Relaxed structures from a DFT study of Br on O's site in WO3 (P21/c)

They can include metastable forms and reference structures, such as a clean host or a free molecule. Learned potentials proposed many of the starting structures, and made any amorphous part.

A periodic cell (BrO119W40, charge +6, atomic moments summing to 0.9 μB), relaxed in r2SCAN with forces of up to 0.10 eV/Å left:
160
Lattice="5.0934 -10.3897 7.7434 -10.3788 -5.1948 -7.7494 5.4774 -10.3897 -7.7316" pbc="T T T"
W -3.741 -14.394 -13.876
O -2.519 -13.438 -12.496
Br -3.571 -12.337 -11.559
O -6.283 -11.372 -11.613
O -0.964 -16.617 -11.545
O -5.12 -13.367 -10.112
O -2.662 -12.774 -10.045
O -2.603 -17.957 -9.941
W 1.524 -14.175 -9.948
O -0.008 -13.181 -9.9
O 0.05 -18.413 -9.793
O -2.267 -15.341 -9.606
O -4.756 -10.681 -9.555
O -2.193 -10.2 -9.503
W -1.086 -21.927 -9.38
O -2.221 -20.541 -9.382
W -0.965 -16.924 -9.437
O 0.416 -15.764 -9.394
W -6.355 -11.574 -9.448
W -0.987 -11.552 -9.391
O 0.508 -10.578 -9.372
O -7.468 -10.198 -9.429
O -4.872 -15.821 -9.182
W -3.783 -14.435 -9.237
O 1.623 -19.253 -7.77
O 1.528 -13.981 -7.772
O -3.692 -8.806 -7.802
O -1.115 -22.4 -7.672
O -1.211 -17.146 -7.71
O -6.314 -12.015 -7.746
O -1.173 -12.012 -7.707
O 4.109 -12.011 -7.66
O -6.517 -6.837 -7.679
O -3.695 -13.845 -7.582
O -0.054 -20.597 -6.078
W 1.453 -19.622 -6.065
O -0.114 -15.383 -6.077
W 1.395 -14.367 -6.074
O -0.098 -10.189 -6.062
O -5.325 -10.113 -6.062
W 1.438 -9.235 -6.073
W -3.676 -9.097 -6.079
O -5.398 -5.038 -6.107
O 2.569 -21.135 -5.967
O -2.719 -15.803 -5.956
O 2.563 -15.811 -5.997
O 5.196 -15.388 -6.042
O -2.68 -10.606 -6.004
O 2.589 -10.631 -6.01
O 5.167 -10.161 -6.008
O -7.994 -5.286 -5.944
O 0.396 -17.993 -5.652
W -3.878 -14.465 -5.682
W -1.397 -22.068 -5.602
O -2.305 -18.402 -5.566
O 3.02 -18.44 -5.55
O 0.38 -12.782 -5.591
O 5.631 -12.78 -5.569
O -7.64 -7.966 -5.55
O -2.281 -7.973 -5.562
O -4.919 -7.601 -5.596
O 0.382 -7.583 -5.561
O 0.407 -23.14 -5.494
W -1.119 -17.002 -5.546
W 4.037 -16.946 -5.523
O 2.958 -13.251 -5.465
O -4.883 -12.742 -5.476
W 4.077 -11.855 -5.476
W -1.17 -11.798 -5.496
W -6.283 -11.576 -5.531
O 2.972 -8.021 -5.537
W -6.435 -6.629 -5.524
W -1.067 -6.516 -5.524
O -2.299 -13.203 -5.447
O 1.398 -19.75 -3.938
O 1.307 -14.671 -3.894
O 6.67 -14.594 -3.899
O -3.886 -9.405 -3.914
O 1.376 -9.425 -3.902
O -3.957 -4.215 -3.916
O 4.153 -21.706 -3.842
O -1.173 -16.634 -3.834
O 4.069 -16.582 -3.814
O -3.937 -14.713 -3.844
O -1.137 -11.396 -3.787
O 4.085 -11.396 -3.772
O -6.46 -11.281 -3.815
O -1.162 -6.174 -3.812
W 1.369 -19.367 -2.209
W 6.671 -19.343 -2.187
O -2.813 -18.021 -2.182
O 2.503 -17.968 -2.172
O 7.803 -17.938 -2.175
W 1.254 -14.44 -2.164
W 6.616 -14.156 -2.205
O -5.464 -13.193 -2.158
O -2.787 -12.818 -2.199
O 2.409 -12.828 -2.162
W -3.811 -9.103 -2.196
W 1.381 -8.985 -2.208
O -2.758 -7.62 -2.206
O 2.594 -7.628 -2.24
W 1.246 -3.865 -2.191
O -0.199 -2.804 -2.176
O -2.788 -2.403 -2.194
O -0.186 -18.436 -2.108
O 5.115 -18.383 -2.139
W -3.959 -14.16 -2.078
O -0.195 -13.247 -2.099
O 5.088 -13.175 -2.146
O -0.14 -8.003 -2.133
O -2.384 -10.243 -1.76
O 8.166 -20.56 -1.674
W -1.404 -16.908 -1.652
O 0.24 -15.884 -1.673
O 5.559 -15.772 -1.662
O -2.417 -15.41 -1.694
O 2.877 -15.381 -1.722
W 3.773 -11.774 -1.656
O -5.009 -10.6 -1.677
O 2.859 -10.21 -1.676
W -1.299 -6.421 -1.654
O 0.279 -5.43 -1.673
O -2.433 -5.019 -1.716
W 4.068 -16.798 -1.645
O -5.021 -15.794 -1.614
W -1.156 -11.67 -1.643
O 0.279 -10.6 -1.591
O -3.92 -13.876 -0.068
O 6.631 -19.168 -0.023
O 1.327 -14.024 -0.029
O 6.577 -13.906 -0.026
O 1.419 -8.669 -0.028
O -1.355 -6.808 0.05
O 1.308 -3.6 -0.047
O 3.965 -17.172 0.062
O 3.816 -12.075 0.074
O -1.389 -12.022 0.083
O 2.403 -15.793 1.747
O 7.633 -15.762 1.74
O 5.011 -15.337 1.699
W 1.212 -14.444 1.672
W 6.431 -14.151 1.694
O 2.361 -10.548 1.737
O -0.207 -10.079 1.689
O 4.992 -10.148 1.705
W 1.433 -8.86 1.706
O 2.43 -5.395 1.699
W 1.24 -4.016 1.659
O 0.052 -12.83 2.115
O 5.406 -12.706 2.14
W -1.147 -11.483 2.134
O 0.202 -7.531 2.147
W 3.713 -11.713 2.222
O 2.896 -7.939 2.174
O 2.697 -13.179 2.27
O 6.452 -14.592 3.835
O 1.232 -9.345 3.832
O 3.852 -11.337 3.927
W 3.814 -11.58 6.118

A periodic cell (BrO47W16, charge +6, atomic moments summing to 0.8 μB), relaxed in r2SCAN with forces of up to 0.29 eV/Å left:
64
Lattice="0 -10.3897 0 10.5708 0 0.0118 5.0934 -5.1948 7.7434" pbc="T T T"
O 4.093 -1.642 0.017
O 9.34 -6.786 0.063
O 4.128 -6.515 0.071
O 9.519 -1.196 0.115
O 6.175 -3.566 0.184
W 1.125 -8.922 1.587
O 7.626 -5.437 1.627
O 5.018 -10.202 1.675
W 6.443 -9.095 1.678
O 10.262 -4.96 1.692
W 1.171 -3.933 1.665
O 2.273 -10.7 1.838
O 2.386 -5.463 1.836
O 8.107 -2.817 1.831
O 7.795 -10.506 1.863
O 2.793 -8.17 1.939
W 4.073 -1.543 1.86
O 5.46 -7.557 2.038
O 2.9 -2.882 2.044
O 10.8 -2.352 1.994
O 5.01 -4.975 2.141
W 6.551 -4.069 2.055
W 9.103 -11.755 2.162
O 8.111 -7.971 2.151
O 10.829 -7.455 2.202
W 3.811 -6.573 2.198
W 9.141 -6.533 2.171
O 10.532 -10.118 2.366
O 5.558 -2.325 2.41
Br 12.386 -10.95 3.572
O 3.566 -11.305 3.812
O 6.457 -9.29 3.798
O 11.782 -4.062 3.799
O 9.075 -11.769 3.929
O 3.744 -6.553 3.939
O 9.087 -6.131 3.894
O 6.899 -4.045 3.868
O 4.908 -13.13 5.391
W 6.641 -9.102 5.534
O 10.274 -8.008 5.464
W 6.4 -14.071 5.62
O 12.87 -12.736 5.641
O 7.627 -7.573 5.587
W 11.929 -3.898 5.557
O 5.425 -5.397 5.708
O 10.225 -13.255 5.755
O 10.738 -10.582 5.778
O 8.039 -10.227 5.83
O 4.954 -8.047 5.808
O 7.555 -12.76 5.913
O 5.352 -10.602 5.934
W 9.1 -6.308 5.928
O 10.657 -5.422 5.928
O 13.329 -5.005 5.868
O 12.883 -7.567 6.015
W 9.316 -11.71 6.057
W 14.397 -11.529 6.112
O 13.211 -10.139 6.098
W 4.04 -6.507 6.069
O 7.985 -4.963 6.145
W 11.655 -8.858 6.203
O 5.96 -14.154 7.618
O 11.766 -14.113 7.693
O 6.504 -8.95 7.674

A periodic cell (BrO119W40, charge +6, atomic moments summing to 0.8 μB), relaxed in r2SCAN with forces of up to 0.15 eV/Å left:
160
Lattice="5.0934 -10.3897 7.7434 -10.3788 -5.1948 -7.7494 5.4774 -10.3897 -7.7316" pbc="T T T"
O -4.818 -15.25 -13.062
Br -3.039 -16.112 -11.939
O -1.304 -16.574 -11.643
O -6.335 -11.289 -11.57
O 0.066 -13.182 -9.962
O -2.525 -12.942 -9.959
O 0.039 -18.39 -9.943
O -2.594 -18.022 -9.863
W 1.582 -14.205 -9.942
O -5.181 -13.192 -9.934
O -4.793 -15.734 -9.671
O 0.364 -15.774 -9.542
W -1.113 -21.943 -9.389
O -2.253 -20.558 -9.387
W -1.021 -16.933 -9.412
O -2.313 -15.487 -9.424
W -6.37 -11.59 -9.398
W -1.006 -11.625 -9.4
O -4.84 -10.593 -9.424
O -2.26 -10.308 -9.446
O -7.54 -10.228 -9.405
W -3.742 -14.125 -9.345
O 1.53 -19.178 -7.788
O 1.432 -14.054 -7.787
O -3.737 -8.79 -7.776
O -1.174 -22.386 -7.694
O -1.054 -17.212 -7.672
O -1.06 -12.064 -7.7
O -6.373 -12.027 -7.698
O -6.334 -6.833 -7.741
O -3.795 -13.806 -7.621
O 4.329 -11.824 -7.631
W 1.394 -24.344 -6.07
O 2.578 -21.062 -6.074
O -0.12 -20.515 -6.088
W 1.467 -19.639 -6.094
O -2.716 -15.789 -6.077
W 1.413 -14.417 -6.077
O -2.613 -10.645 -6.106
O 2.784 -10.488 -6.059
O 0.021 -10.22 -6.066
W -3.709 -9.238 -6.088
W 1.49 -9.16 -6.082
O 2.575 -15.821 -6.04
O -0.118 -15.376 -5.989
O 5.178 -15.404 -6.035
O -5.324 -10.176 -6.05
O -5.398 -5.031 -5.962
W -6.306 -6.768 -5.939
O -8.026 -5.468 -5.908
O 0.352 -22.978 -5.673
W -3.835 -14.44 -5.718
O 3.014 -13.209 -5.671
O -7.529 -8.058 -5.665
O -2.314 -18.389 -5.611
W -1.134 -17.044 -5.606
O 5.672 -12.775 -5.559
O 0.404 -7.578 -5.557
O 2.945 -23.647 -5.464
W -1.391 -21.969 -5.545
O 2.969 -18.429 -5.542
O 0.381 -17.975 -5.541
W 4.065 -16.993 -5.512
O -2.256 -13.198 -5.518
O -4.907 -12.761 -5.458
O 0.445 -12.791 -5.529
W -1.087 -11.817 -5.516
W 4.099 -11.819 -5.522
W -6.378 -11.683 -5.529
O -2.263 -8.048 -5.545
O 2.985 -7.941 -5.505
O -4.819 -7.613 -5.497
W -1.137 -6.607 -5.516
O 1.404 -19.838 -3.933
O -3.773 -14.67 -3.874
O 1.492 -14.562 -3.9
O 6.698 -14.583 -3.915
O -3.839 -9.487 -3.922
O 1.426 -9.438 -3.92
O -3.781 -4.179 -3.923
O 4.086 -21.758 -3.827
O -1.284 -16.585 -3.842
O 4.036 -16.586 -3.813
O 3.942 -11.503 -3.799
O -1.161 -11.378 -3.818
O -6.522 -11.313 -3.827
O -1.215 -6.195 -3.82
W 1.355 -19.447 -2.226
W 6.665 -19.381 -2.212
O -0.146 -18.404 -2.19
O 5.146 -18.384 -2.176
O 2.552 -18.063 -2.166
O 7.826 -17.985 -2.201
W 1.389 -14.221 -2.183
W 6.57 -14.245 -2.2
O -5.438 -13.172 -2.216
O -0.146 -13.204 -2.18
O 5.123 -13.159 -2.188
O -2.761 -12.817 -2.152
W -3.856 -9.086 -2.219
W 1.36 -8.99 -2.231
O -0.163 -8.006 -2.195
O -2.758 -7.655 -2.209
O 2.558 -7.628 -2.214
W 1.314 -3.82 -2.188
O -0.179 -2.791 -2.159
O -2.765 -18.021 -2.134
W -3.952 -14.146 -2.111
O 2.531 -12.807 -2.033
O -2.738 -2.433 -2.047
W -1.265 -16.778 -1.916
O -4.995 -15.792 -1.814
O 0.268 -15.825 -1.794
O 5.554 -20.969 -1.667
O 8.162 -20.589 -1.664
O 5.536 -15.796 -1.705
O -2.389 -15.408 -1.661
O 2.858 -15.436 -1.663
W -1.173 -11.627 -1.651
W 4.008 -11.577 -1.679
O -5.04 -10.588 -1.679
O -2.403 -10.249 -1.7
O 2.88 -10.181 -1.671
O 0.235 -5.406 -1.69
O -2.475 -5.078 -1.667
W 4.006 -16.85 -1.641
O 0.302 -10.591 -1.642
W -1.264 -6.439 -1.646
O -4.055 -14.018 -0.097
O 6.645 -19.142 -0.038
O 1.233 -14.078 -0.035
O 6.5 -13.93 -0.028
O 4.098 -11.882 0.045
O 1.322 -8.712 -0.038
O 1.272 -3.605 -0.045
O 3.993 -17.23 0.066
O -1.302 -12.047 0.051
O -1.317 -6.857 0.053
O 2.39 -15.842 1.702
O 7.592 -15.726 1.728
O 4.951 -15.343 1.712
W 1.247 -14.451 1.68
W 6.359 -14.215 1.688
O 2.377 -10.584 1.659
O -0.25 -10.175 1.725
W 1.337 -9.007 1.678
O 2.401 -5.416 1.69
W 1.216 -4.032 1.656
O 5.002 -10.121 1.811
O 2.78 -13.21 2.087
O 0.159 -12.822 2.183
O 5.438 -12.691 2.201
W -1.217 -11.656 2.189
W 3.775 -11.723 2.197
O 2.815 -7.987 2.166
O 0.167 -7.588 2.192
O 6.477 -14.559 3.837
O 1.243 -9.418 3.821
O 3.756 -11.403 3.914
W 3.859 -11.578 6.1

A periodic cell (BrO47W16, charge +5), relaxed in r2SCAN with forces of up to 0.20 eV/Å left:
64
Lattice="0 -10.3897 0 10.5708 0 0.0118 5.0934 -5.1948 7.7434" pbc="T T T"
O 9.014 -6.436 0.017
O 9.163 -1.666 0.016
O 3.726 -1.275 0.023
O 3.868 -6.839 0.052
O 7.04 -3.661 0.117
O 10.404 -10.142 1.456
W 1.303 -9.146 1.524
O 5.036 -4.981 1.586
W 1.154 -3.828 1.644
O 5.001 -10.122 1.742
W 6.394 -8.978 1.688
O 10.319 -4.969 1.732
O 7.729 -10.535 1.798
O 2.418 -5.354 1.792
O 5.509 -2.345 1.848
W 9.044 -1.341 1.884
O 10.843 -7.61 1.984
W 6.463 -4.039 2.005
O 8.116 -7.967 2.096
O 5.456 -7.47 2.099
O 7.688 -5.344 2.081
O 2.816 -2.779 2.081
O 10.788 -2.29 2.063
W 3.962 -11.783 2.175
O 2.365 -10.507 2.168
W 9.272 -6.599 2.199
W 3.748 -6.495 2.24
O 2.779 -7.982 2.357
O 8.082 -2.74 2.357
O 9.506 -11.232 3.816
O 6.513 -9.335 3.809
O 11.792 -4.138 3.848
O 4.101 -11.665 3.919
O 9.378 -6.402 3.924
O 6.097 -4.04 3.865
O 3.965 -6.093 3.962
Br 11.263 -10.931 4.177
O 7.503 -12.723 5.412
O 13.028 -10.183 5.438
W 6.627 -9.08 5.533
O 7.621 -7.58 5.549
O 10.163 -13.202 5.635
O 12.869 -12.784 5.613
O 4.925 -7.977 5.584
O 12.836 -7.481 5.558
O 7.969 -4.93 5.639
W 11.889 -3.935 5.578
W 6.376 -3.802 5.641
O 10.69 -10.659 5.885
O 7.997 -10.231 5.943
O 10.22 -8.06 5.886
O 4.904 -13.172 5.966
W 14.364 -11.559 6.035
O 5.23 -10.491 5.992
W 4.002 -6.487 5.96
W 9.083 -6.326 6.044
O 10.64 -5.4 6.048
O 13.319 -4.998 6.005
W 9.021 -11.875 6.078
W 11.83 -8.801 6.137
O 5.434 -5.401 6.189
O 6.869 -14.071 7.601
O 11.672 -14.005 7.699
O 6.404 -8.821 7.654

A periodic cell (BrO119W40, charge +5), relaxed in r2SCAN with forces of up to 0.12 eV/Å left:
160
Lattice="5.0934 -10.3897 7.7434 -10.3788 -5.1948 -7.7494 5.4774 -10.3897 -7.7316" pbc="T T T"
W -3.644 -14.263 -13.895
O -6.221 -11.36 -11.555
Br -4.289 -16.17 -11.282
O -2.589 -18.024 -9.973
O -2.437 -15.375 -9.973
W 1.621 -14.218 -9.937
O -5.189 -13.274 -9.929
O -2.574 -12.652 -9.904
O 0.034 -13.155 -9.825
O 0.025 -18.354 -9.693
O -4.8 -15.874 -9.588
O -2.223 -20.621 -9.497
W -1.033 -16.866 -9.458
O -7.487 -10.191 -9.476
O -2.135 -10.14 -9.549
W -1 -22.041 -9.387
O 0.316 -15.685 -9.374
W -3.612 -13.986 -9.412
W -6.319 -11.558 -9.419
W -0.895 -11.603 -9.369
O -4.779 -10.612 -9.402
O 0.546 -10.549 -9.299
O 1.659 -19.203 -7.779
O 1.58 -13.97 -7.779
O 4.05 -12.039 -7.755
O -3.63 -8.824 -7.794
O -1.129 -22.401 -7.675
O -1.37 -17.028 -7.743
O -3.578 -13.928 -7.663
O -6.428 -12.01 -7.727
O -1.16 -11.956 -7.67
O -6.647 -6.738 -7.706
O 5.288 -10.143 -6.172
O -0.015 -20.607 -6.098
W 1.459 -19.551 -6.073
O -0.103 -15.377 -6.125
O 5.208 -15.37 -6.092
W 1.391 -14.388 -6.082
O -5.332 -10.185 -6.127
O -0.012 -10.183 -6.086
W -3.834 -9.182 -6.09
W 1.395 -9.074 -6.05
O 2.604 -15.756 -5.978
O 2.654 -20.94 -5.922
O -2.698 -15.739 -5.886
W 4.025 -11.813 -5.927
O -2.64 -10.556 -5.926
O 2.667 -10.55 -5.933
O 0.353 -17.962 -5.736
W -3.91 -14.392 -5.725
O 5.673 -12.711 -5.663
O -4.929 -7.562 -5.747
O -8.015 -5.286 -5.712
O -4.903 -12.754 -5.626
O 0.396 -12.772 -5.607
O 0.37 -7.554 -5.622
W -6.459 -6.592 -5.553
O 0.417 -23.206 -5.518
W -1.188 -22.13 -5.519
O -2.325 -18.379 -5.54
O 2.965 -18.347 -5.476
W -1.186 -16.988 -5.549
W 4.099 -16.949 -5.495
O 2.993 -13.186 -5.503
W -1.151 -11.776 -5.495
W -6.489 -11.733 -5.544
O -7.618 -7.965 -5.529
O -2.323 -7.969 -5.478
O 3.009 -7.977 -5.489
W -1.236 -6.543 -5.519
O 2.968 -23.542 -5.436
O -2.299 -13.161 -5.43
O 1.322 -19.737 -3.903
O 1.272 -14.659 -3.908
O -4.046 -14.639 -3.888
O 6.606 -14.592 -3.91
O 4.349 -11.304 -3.892
O 1.366 -9.385 -3.902
O -4.022 -9.342 -3.903
O -3.97 -4.212 -3.91
O 4.209 -21.746 -3.781
O -1.122 -16.659 -3.825
O 4.136 -16.542 -3.793
O -6.414 -11.375 -3.832
O -1.066 -11.354 -3.795
O -6.33 -6.295 -3.827
O -1.147 -6.166 -3.811
O -2.78 -12.734 -2.296
O -2.784 -2.392 -2.26
W 1.497 -19.447 -2.183
W 6.622 -19.307 -2.191
O -2.847 -18.005 -2.233
O 7.793 -17.951 -2.206
O 2.459 -17.921 -2.224
W 1.188 -14.417 -2.18
W 6.684 -14.27 -2.19
O 2.412 -12.808 -2.247
W -3.866 -9.057 -2.187
W 1.442 -8.993 -2.196
O -2.781 -7.593 -2.243
O 2.559 -7.594 -2.239
W 1.251 -3.896 -2.2
O -0.205 -2.828 -2.156
O 5.066 -18.378 -2.103
W -3.788 -14.173 -2.12
O -5.428 -13.209 -2.077
O -0.207 -13.213 -2.107
O 5.097 -13.207 -2.089
O -0.149 -8.016 -2.092
O -0.196 -18.432 -1.976
O -2.41 -15.375 -1.875
O 8.192 -20.55 -1.762
O -2.388 -10.183 -1.82
O 2.916 -10.224 -1.775
W -1.346 -17.039 -1.7
O 0.205 -15.846 -1.657
O 2.85 -15.34 -1.73
W 3.791 -11.848 -1.678
W -1.159 -11.586 -1.656
W -1.264 -6.498 -1.657
O -2.448 -5.039 -1.748
W 4.003 -16.766 -1.638
O -5.014 -15.796 -1.607
O 5.529 -15.791 -1.616
O -5.012 -10.574 -1.645
O 0.316 -10.59 -1.586
O 0.253 -5.426 -1.635
O 1.358 -13.981 -0.051
O -3.771 -13.905 -0.115
O 1.349 -3.588 -0.063
O 6.705 -19.14 -0.018
O 6.666 -13.995 -0.042
O -1.406 -11.973 0.038
O 1.425 -8.776 -0.036
O -1.401 -6.824 0.049
O 3.865 -17.178 0.06
O 3.835 -12.039 0.06
O -0.308 -15.367 1.605
O 5.029 -15.389 1.64
O -0.23 -10.186 1.648
O 5.029 -10.172 1.625
W 1.176 -14.357 1.654
W 6.509 -14.36 1.659
W 1.24 -9.132 1.671
O 2.43 -5.342 1.745
W 1.214 -3.95 1.651
O 2.396 -15.751 1.778
O 7.733 -15.766 1.771
O 2.442 -10.562 1.795
O 0.188 -12.764 2.112
O 5.442 -12.766 2.094
O 0.177 -7.564 2.123
W 3.868 -11.796 2.174
W -1.358 -11.742 2.247
O 2.786 -7.962 2.23
O 2.778 -13.19 2.255
O 6.412 -14.632 3.83
O 1.147 -9.364 3.847
O 3.978 -11.359 3.925
W 3.863 -11.514 5.892

A periodic cell (BrO47W16, charge +5), relaxed in r2SCAN with forces of up to 0.29 eV/Å left:
64
Lattice="0 -10.3897 0 10.5708 0 0.0118 5.0934 -5.1948 7.7434" pbc="T T T"
O 3.696 -6.906 0.033
O 3.912 -1.627 0.024
O 9.107 -1.631 0.029
O 6.84 -3.474 0.165
W 1.21 -9.108 1.481
O 4.984 -10.287 1.633
O 10.3 -10.111 1.56
W 6.461 -9.251 1.618
O 5.054 -4.96 1.585
W 1.172 -4.032 1.608
O 2.359 -5.451 1.738
O 7.636 -5.384 1.746
O 10.244 -5.012 1.656
O 7.68 -10.634 1.766
O 2.373 -10.462 1.759
O 5.281 -7.677 2.007
O 10.779 -7.542 2.027
O 7.988 -8.023 2.095
W 9.024 -6.566 2.104
W 4.06 -6.341 2.128
W 6.619 -3.82 2.115
O 2.698 -2.778 2.12
O 10.688 -2.37 2.053
W 3.805 -11.77 2.176
W 9.262 -11.666 2.22
O 5.419 -2.433 2.191
O 8.078 -2.794 2.438
O 2.534 -8.048 2.713
O 6.392 -9.37 3.774
O 9.236 -6.375 3.843
O 6.349 -4.423 3.845
O 11.673 -4.158 3.781
O 3.841 -11.44 3.883
O 9.363 -11.27 3.915
Br 11.902 -7.291 3.861
O 4.014 -6.11 3.866
O 7.564 -12.849 5.371
O 12.781 -7.66 5.403
O 12.836 -12.814 5.546
W 6.363 -9 5.483
O 7.58 -7.646 5.523
W 11.675 -3.805 5.501
O 4.928 -13.273 5.577
O 10.129 -13.218 5.61
O 4.846 -7.983 5.552
W 6.571 -3.964 5.615
O 10.227 -8.19 5.691
O 7.904 -10.271 5.944
O 13.179 -10.226 5.896
O 7.955 -5.083 5.902
O 13.175 -5.088 5.902
W 14.495 -11.796 6.012
O 5.285 -10.61 5.979
W 9.193 -6.633 6.044
O 10.586 -5.49 5.957
W 8.969 -11.7 6.085
W 14.43 -6.377 6.097
W 11.723 -9.253 6.277
O 5.346 -5.375 6.254
O 10.61 -10.679 6.354
O 11.673 -14.112 7.648
O 6.592 -13.849 7.572
O 6.382 -8.868 7.643
O 14.307 -12.02 7.748

A periodic cell (BrO119W40, charge +5), relaxed in r2SCAN with forces of up to 0.13 eV/Å left:
160
Lattice="5.0934 -10.3897 7.7434 -10.3788 -5.1948 -7.7494 5.4774 -10.3897 -7.7316" pbc="T T T"
W -3.694 -14.377 -13.929
O -0.937 -16.622 -11.559
Br -3.518 -12.494 -11.621
O -6.164 -11.476 -11.598
O -2.617 -12.833 -10.084
O -2.603 -17.979 -9.967
W 1.547 -14.195 -9.951
O 0.019 -13.185 -9.904
O 0.028 -18.394 -9.816
O -5.211 -13.316 -9.776
O -2.284 -15.367 -9.649
O -4.778 -10.648 -9.462
O -7.477 -10.225 -9.512
O -2.203 -10.234 -9.523
W -1.086 -21.938 -9.398
O -2.219 -20.552 -9.434
W -1.027 -16.85 -9.442
O 0.412 -15.762 -9.385
W -6.329 -11.6 -9.408
W -0.979 -11.574 -9.396
O 0.504 -10.583 -9.34
O -4.841 -15.875 -9.192
W -3.849 -14.413 -9.242
O 1.61 -19.225 -7.783
O 1.547 -13.987 -7.774
O -3.658 -8.809 -7.796
O -1.174 -22.394 -7.694
O -1.237 -17.131 -7.722
O -6.404 -11.96 -7.689
O -1.183 -12.043 -7.714
O 4.108 -11.999 -7.655
O -6.544 -6.819 -7.685
O -3.628 -13.877 -7.585
O -0.054 -20.59 -6.095
W 1.455 -19.619 -6.08
O -0.103 -15.389 -6.096
O 5.2 -15.4 -6.075
W 1.418 -14.396 -6.078
O -0.076 -10.207 -6.081
O -5.318 -10.128 -6.057
W 1.444 -9.229 -6.074
W -3.68 -9.116 -6.078
O -5.377 -5.047 -6.124
O 2.605 -21.067 -5.989
O -2.71 -15.81 -5.952
O 2.586 -15.805 -6.004
O -2.665 -10.608 -5.995
O 2.613 -10.621 -6.005
O 5.218 -10.157 -6.03
O -7.969 -5.286 -5.927
O 0.429 -23.13 -5.687
O 0.407 -17.983 -5.657
W -3.876 -14.48 -5.705
W -1.326 -22.111 -5.592
O -2.292 -18.403 -5.559
O 0.389 -12.793 -5.59
O 5.641 -12.785 -5.595
O -4.91 -7.602 -5.628
O 0.397 -7.592 -5.573
O 3.003 -18.423 -5.529
W -1.112 -17.008 -5.546
W 4.081 -16.981 -5.519
O 2.968 -13.235 -5.463
O -4.896 -12.764 -5.522
W -1.155 -11.819 -5.498
W 4.087 -11.842 -5.492
W -6.299 -11.594 -5.537
O -7.633 -7.973 -5.538
O -2.27 -7.986 -5.545
O 2.992 -8.034 -5.529
W -6.433 -6.635 -5.537
W -1.074 -6.538 -5.531
O -2.302 -13.21 -5.433
O 2.761 -23.645 -5.017
O 1.368 -19.765 -3.938
O -3.968 -14.737 -3.875
O 1.3 -14.667 -3.902
O 6.632 -14.602 -3.914
O -3.914 -9.399 -3.914
O 1.374 -9.434 -3.905
O -3.943 -4.239 -3.919
O 4.193 -21.704 -3.836
O -1.147 -16.635 -3.836
O 4.097 -16.583 -3.815
O -1.119 -11.397 -3.795
O 4.11 -11.388 -3.783
O -6.423 -11.316 -3.81
O -1.144 -6.182 -3.82
W 1.378 -19.388 -2.215
W 6.667 -19.353 -2.192
O -2.799 -18.036 -2.199
O 2.521 -17.995 -2.197
O 7.807 -17.958 -2.206
W 1.221 -14.41 -2.174
W 6.613 -14.173 -2.217
O -5.455 -13.205 -2.159
O -2.784 -12.827 -2.248
O 2.417 -12.833 -2.182
W -3.889 -9.05 -2.201
W 1.383 -8.991 -2.209
O -2.76 -7.631 -2.219
O 2.557 -7.624 -2.236
W 1.272 -3.882 -2.198
O -2.767 -2.424 -2.199
O -0.173 -18.436 -2.089
O 5.122 -18.392 -2.136
W -3.948 -14.171 -2.121
O -0.201 -13.247 -2.109
O 5.086 -13.191 -2.149
O -0.157 -8.026 -2.125
O -0.186 -2.821 -2.134
O -2.403 -15.423 -1.763
O -2.404 -10.243 -1.757
O 8.169 -20.58 -1.693
W -1.387 -16.916 -1.665
O 0.246 -15.886 -1.664
O 5.559 -15.782 -1.657
O 2.869 -15.396 -1.73
W 3.783 -11.781 -1.665
O -5.012 -10.604 -1.658
O 2.872 -10.214 -1.687
W -1.283 -6.442 -1.653
O 0.275 -5.443 -1.665
O -2.431 -5.041 -1.721
W 4.05 -16.791 -1.649
O -5.017 -15.802 -1.622
W -1.199 -11.623 -1.642
O 0.28 -10.614 -1.588
O -3.85 -13.943 -0.132
O 1.353 -3.628 -0.051
O 6.659 -19.17 -0.025
O 1.344 -14.027 -0.036
O 6.633 -13.95 -0.036
O 1.427 -8.707 -0.023
O 3.954 -17.19 0.058
O 3.814 -12.086 0.062
O -1.411 -12.044 0.072
O -1.358 -6.83 0.05
O 2.422 -15.8 1.743
O 5.039 -15.367 1.663
W 1.224 -14.449 1.664
W 6.472 -14.214 1.68
O 2.394 -10.571 1.741
O 5 -10.168 1.662
O -0.201 -10.126 1.682
W 1.447 -8.938 1.707
W 1.233 -4.015 1.659
O 7.678 -15.772 1.809
O 2.426 -5.395 1.759
O 0.083 -12.844 2.112
O 5.432 -12.736 2.104
W -1.16 -11.533 2.147
O 0.196 -7.57 2.149
W 3.773 -11.761 2.219
O 2.871 -7.953 2.194
O 2.723 -13.199 2.273
O 6.416 -14.591 3.824
O 1.216 -9.379 3.831
O 3.897 -11.366 3.92
W 3.829 -11.592 6.115
